First-principles data

r2SCAN run on BaNb2O6 (Pbam) finished: volume = 13.9 Å3/atom [lab value: BaNb2O6 (P21/c): volume 13.86 Å³/atom (diffraction)]
PBEsol run on Pd2In (R3m) finished: volume = 16.7 Å3/atom
HSE06 run on Cd4SnTe5 (R-3m) finished: volume = 28.7 Å3/atom
MACE-MPA-0+D3(BJ) (machine-learned potential) run on Bi3SbO2Se4 (Cm) finished: volume = 24.2 Å3/atom
PBEsol run on Li2LaYTe4 (P2/m) finished: volume = 28.9 Å3/atom
PET-MAD-S 1.6 (machine-learned potential) run on Ag3TiF7 (R3m), +1% uniaxial strain along [11-20] finished: volume = 13.2 Å3/atom
HISS run on Zr4Ti4SiGe3 (I4mm) finished: volume = 17.8 Å3/atom
TM run on Mg3ZnO4 (C2/m) finished: volume = 9.4 Å3/atom
PBEsol run on Fe2CrCSn (P4/mmm), +3% uniaxial strain along [001] finished: volume = 11.5 Å3/atom
SOGGA11 run on MgPt2Si2 (C2/m) finished: volume = 16.7 Å3/atom
PBEsol run on Cs3TeO4Cl (P-43m) finished: volume = 29.4 Å3/atom
PBEsol run on Ge4S6SeTe (R3m) finished: volume = 20.5 Å3/atom
HISS run on LaPtIn3 (I4mm), +2% biaxial strain in the (001) plane finished: volume = 25.1 Å3/atom
rev-vdW-DF2 run on MgYScIn (F-43m) finished: volume = 24.4 Å3/atom
r2SCAN run on BaNiPF (P4/nmm), -0.8% biaxial strain in the (001) plane finished: volume = 18.6 Å3/atom
LDA run on Sr2GaO4 (I4/mmm) finished: volume = 13.0 Å3/atom